Crystal; Symmetry; System; experiment; Theory; Remark; Result
cubic perovskite BaMoO3; Pm-3m; -3% uniaxial strain along [111], other dimensions held; -; LAK; -; computed band gap 0.0 eV
PdAuCuZn; Pmmm, #47; -; -; DFT-LDA; -; "density of states within about 0.2 eV of the Fermi level 0.180 states/eV per atom; mean Fermi velocity 7.597 10⁵ m/s"
CsKPdCl4; Pmmm, #47; -; -; DFT-LDA; -; bulk modulus 20 GPa
WH; P6_3/mmc, #194; -4.5% biaxial strain in the (0001) plane; -; r2SCAN meta-GGA; without LO-TO splitting; highest zone-center phonon frequency 1135 cm-1
CSi4; C2/m, #12; -; -; DFT (PBEsol); -; "transverse speed of sound in a polycrystal 5.272 km/s; elastic Debye temperature 697.7 K"
IrCuAl4; C2/m, #12; -; -; MS0; -; formation energy -0.4 eV/atom
rock-salt ZrO; -; -; volume 12.33 Å³/atom (diffraction); LAK; -; volume 12 Å³/atom
Ta2TiCo9; P-3m1, #164; -3% biaxial strain in the (0001) plane; -; r2SCAN meta-GGA; -; strain normal to the (0001) plane 1.571 %